Calculated properties

Ba1 Fe3 Ni1 P12 [R-3, no. 148] | DFT (r2SCAN) | theoretical density: 5.01 g/cm^3 | formation energy with respect to competing phases: 28 meV per atom | E<sub>coh</sub>: 4.10 eV atom⁻¹ | density of states at the Fermi level: 0.02 per eV per atom
Ni3 Si2 [P2<sub>1</sub>/m, no. 11], (10-1)-oriented surface, without spin polarization | DFT (r2SCAN) | specific surface energy: 1.92 J/m^2
Na2S [P63/mmc] | HSE06+D3 | E<sub>f</sub>: -1.07 eV atom⁻¹ [lab value: Na2S (Fm-3m): formation enthalpy -364.8 kJ/mol (298 K)]
Mg4VO5 [P-3m1] | r²SCAN+U | V/N: 9.5 A^3/atom
B1 Hf3 Se2 [P6<sub>3</sub>/mmc, no. 194] | r²SCAN+rVV10 | E<sub>f</sub>: -1.28 eV atom⁻¹
PrBO3 [Pnma] | r²SCAN, at 300 K with vibrations | equilibrium volume at room temperature (r2SCAN + phonons): 12.21 A^3/atom
Bi2 Cd1 O1 [Pmna, no. 53] | DFT (r2SCAN) | E<sub>f</sub>: -0.59 eV atom⁻¹
Bi1 Se2 Tl1 [P4/mmm, no. 123] | r²SCAN+rVV10, from the Fermi surface | average Drude plasma frequency: 3.72 eV
cubic antiperovskite Sr<sub>3</sub>SbN | r²SCAN+rVV10 | largest eigenvalue of κ<sub>lat</sub> (r2SCAN, phonon BTE, T = 300 K): 2.78 W/m·K
Br3 Cl4 Nb3 Po1 [P3m1, no. 156] | r²SCAN+rVV10 | V/N: 26.7 A^3/atom
Cu1 O4 Pd3 [Pmna, no. 53], temperature: 300 | Boltzmann equation in PET-OMat, on a structure that the potential relaxed and DFT didn't (remark: without scattering by spins) | orientationally averaged κ<sub>ph</sub> at room temperature from the BTE with MLIP force constants: 34.22 W/m·K | highest principal lattice thermal conductivity at room temperature from the Peierls–Boltzmann equation with a machine-learned force field: 38.06 W/m·K | smallest principal value of the MLIP-based BTE lattice thermal conductivity tensor at room temperature: 27.94 W/m·K | κ<sub>L</sub> anisotropy (max/min) at room temperature from the phonon BTE with an ML potential: 1.36 | orientation-averaged phonon thermal conductivity at room temperature excluding phonon-isotope scattering (BTE with MLIP force constants): 36.31 W/m·K | MLIP lattice thermal conductivity in the a direction at room temperature from the phonon BTE: 38.06 W/m·K
Cu2 Hg1 Si1 Te4 [Pmn2<sub>1</sub>, no. 31], (010)-oriented surface | DFT (r2SCAN) | specific surface energy: 0.18 J/m^2
Au2 I6 Te1 [C2/c, no. 15] | hybrid DFT (HSE06) | N<sub>v</sub>*K* for holes (HSE06): 1.6 | m<sub>h</sub>* in the lightest direction (HSE06): 0.89 m_0 | largest eigenvalue of the HSE06 hole effective mass tensor: 6.67 m_0 | HSE06 minimum direct VB1–VB2 splitting near the VBM: 0.11 eV | assured hole complexity factor calculated with the HSE06 hybrid functional: 1.6 | assured hole DOS mass m<sub>dh</sub> calculated with the HSE06 hybrid functional: 2.54 m_0
O3 Sc2 [Pna2<sub>1</sub>, no. 33] | DFT (r2SCAN) | V/N: 12.3 A^3/atom [lab value: O3 Sc2 (Ia-3): volume 11.96 Å³/atom (diffraction)]
C3 Mo4 N3 Ta2 [Pmm2, no. 25] | DFT (r2SCAN) | modulus of rigidity: 264 GPa | Young's modulus E: 639 GPa
Ca2Bi2O7 [Imma] | DFT (r2SCAN) | modulus of rigidity: 69 GPa | Young's modulus E: 174 GPa